## Y2O3, (0001) film, about 10 Å thick, with Al for the outermost Y
DFT (PBEsol) results
ionization potential: 6.25 eV

## ordered Hf0.5Zr0.5S2 (space group No. 12), two-dimensional crystal, 3 ML
DFT-LDA results
electron affinity: 5.58 eV

## lanthanum copper oxyselenide (100) surface (space group No. 129), 6.0 Å thick layer
DFT (PBEsol) results
surface energy: 0.85 J/m²

## ordered Ga0.6Al0.4P0.8As0.2 (010) surface (space group No. 8), 3.9 Å thick layer
DFT (PBEsol) results
mean distance to the nearest neighbour: 2.302 Å
distance between the film's outermost nuclei: 2.613 Å
shortest distance between two atoms: 2.280 Å

## ordered W0.5Mo0.5Se0.5S0.5Te (space group No. 156)
rev-vdW-DF2 results
lattice constant a: 3.382 Å
lattice constant c: 26.65 Å

## α-cristobalite silicon dioxide, neutral O_i center, supercell of 24 atoms
DFT (PBE) results
calculated widest gap near the Fermi level: 4.671 eV
calculated gap between filled and empty levels: 4.671 eV
measured: undoped SiO2 (phase not stated): band gap = 9.0 eV (indirect)

## γ-TiCu (space group P4/nmm), (001) surface, 17.5 Å film
DFT (PBE) results
density of states at the Fermi level: 1.030 states/eV per atom

## GaSe, neutral Ga-on-Se antisite in a sheet, 36-atom cell
DFT (PBE) results
remark: doubtful
work function: 4.83 eV

## alpha-vanadia
PBE+D3(BJ) results
lattice constant a: 3.560 Å
lattice constant b: 11.62 Å
lattice constant c: 4.391 Å
density: 3.324 g/cm³
mean distance to the nearest neighbour: 1.699 Å
mean spacing of the layers: 4.391 Å
measured: a = 3.571, b = 11.544, c = 4.383 Å (diffraction, on the paper's own axes), density = 3.357 g/cm³ (rhombic, 291 K)

## Al6AsP2Sb3 (space group No. 157)
DFT (PBE) results
formation energy: -0.31 eV per atom

## TaS2, Cl substituting for S in a sheet, 1 in 24
DFT (PBE) results
remark: doubtful: it includes the strain energy of another functional's geometry
substitution energy: -0.45 eV

## MoSTe (space group R3m), sheet, 1 layer
PBE+D3(BJ) results
remark: doubtful
electron affinity: 3.27 eV

## ordered Cd0.5Zn0.5Se (11-20) surface (space group No. 160), 8.3 Å thick layer
DFT (PBEsol) results
electron affinity: 4.16 eV

## KAg2AsO4 (space group I-42m), (100) surface, 14.7 Å film
revPBE+D3(BJ) results
remark: doubtful: it includes the strain energy of another functional's geometry
surface energy: 0.65 J/m²

## theta-tantalum mononitride
DFT-LDA results
remark: doubtful: it includes the strain energy of another functional's geometry
formation energy: -1.55 eV per atom
measured: TaN (phase not stated): formation enthalpy = -252 kJ/mol, or -1.31 eV/atom (298 K)

## MgCu2O4 (space group No. 15), neutral Cu_Mg center, supercell of 28 atoms
DFT (PBE) results
mean outward shift of the defect site's first shell of neighbours: -0.016 Å
largest shift of a host atom: 0.130 Å

## ferroelectric LN (11-20) surface (space group No. 161), 7.6 Å thick layer
DFT-LDA results
calculated band gap: 2.69 eV
measured: bulk LiNbO3 (trigonal, R3c): band gap = 4.0 eV

## MnNiP (space group No. 189), Cu_Ni center, 11.1% Cu-doped
DFT (PBEsol) results
density of states within about 0.4 eV of the Fermi level: 0.653 states/eV per atom
net spin moment of the cell: 19.24 μB
largest spin moment on one atom: 2.125 μB

## PdSeS (space group No. 14), neutral V_S center, pure-element reservoirs, 24-atom supercell
rVV10 results
formation energy: 2.03 eV

## lautite (CuAsS) (space group No. 62), (001) slab, 5.4 Å thick layer
r2SCAN meta-GGA results
density of states within about 0.2 eV of the Fermi level: 0.283 states/eV per atom

## ordered Ga0.4Al0.6P0.6As0.4 (space group No. 44)
PET-MAD-S 1.6 (machine-learned potential) results
lowest optical phonon at the zone centre (negative if imaginary): 80.35 cm⁻¹

## NiCu5 (010) surface (space group No. 12), 15.1 Å thick layer
DFT (PBEsol) results
mean distance to the nearest neighbour: 2.470 Å
distance between the film's outermost nuclei: 13.66 Å
shortest distance between two atoms: 2.432 Å

## ordered In0.2Al0.8P (space group No. 160)
DFT (PBEsol) results
remark: without LO-TO splitting
highest zone-center phonon frequency: 465 cm⁻¹

## PbSnO2 (space group No. 99)
rev-vdW-DF2 results
volume: 19.0 Å³ per atom